PBE predicts that cubic perovskite PbRbI3 has a calculated smallest valence-to-conduction band gap at the same k-point of 1.469 eV.
PET-MAD-S 1.6 (machine-learned potential) gives AlZr2N MAX phase (biaxial ε∥ = +1%, (0001) plane) an E(ε) − E(0) of 2.938 meV/atom and an average in-plane normal stress (+ tensile, − compressive) of 2.788 GPa.
PET-MAD-S 1.6 (machine-learned potential) predicts that In3GaO6 (indium gallium oxide) in #146 (biaxial ε∥ = +2.4%, (11-20) plane) has an atomic volume of 12 Å^3/atom.
PBEsol gives InAs (indium arsenide) in #225 (at the lattice parameters of InSb) (remark: without LO-TO splitting) a top zone-centre optical mode of 38 cm^-1. As measured, unstrained InAs (F-43m) has a highest zone-centre phonon of 214.8 cm⁻¹.
PBE predicts that CdMg3O4 in P3m1 has an atomic volume of 13 Å^3/atom.
PBEsol predicts that Mg2ZnO3 in P-3m1 (-0.8% biaxial strain in the (0001) plane) has an a-axis lattice constant of 2.973 Å, a c-axis lattice parameter of 7.339 Å, a ρ_calc of 4.789 g/cc, an average nearest-neighbor distance of 2.098 Å, a shortest Zn nearest-neighbour distance of 2.132 Å and a d_max from Zn to its first coordination shell of 2.132 Å.
PET-OMat-S (machine-learned potential) gives CrSi2 (chromium silicide) in #139 an atomic volume of 12 Å^3/atom. Experimentally, CrSi2 (P6422) has a volume of 12.02 Å³/atom (diffraction).
PBEsol0 gives Na6PBi in P-6m2 (+1.5% biaxial strain in the (0001) plane) a calculated smallest valence-to-conduction band gap at the same k-point of 0.957 eV.
LDA predicts that LiH in Fm-3m (-1% uniaxial strain along [111]) has an E(ε) − E(0) of 0.373 meV/atom and a uniaxial stress (+ tensile, − compressive) of -1.076 GPa.
PET-MAD-S 1.6 (machine-learned potential) predicts that TiMo in Pm-3m has a formation energy per atom of -0.1 eV/atom.
SevenNet-l3i5+D3(BJ) (machine-learned potential) predicts that Mg2Ga2O5 (magnesium gallium oxide) in #11 has a compression modulus of 106 GPa.
PBE predicts that reidite (ZrSiO4) in #88 (+1% (001) biaxial strain, out-of-plane dimension fixed) has an average nearest-neighbor distance of 1.758 Å, a shortest O nearest-neighbour distance of 1.675 Å and a d_max from O to its first coordination shell of 1.675 Å.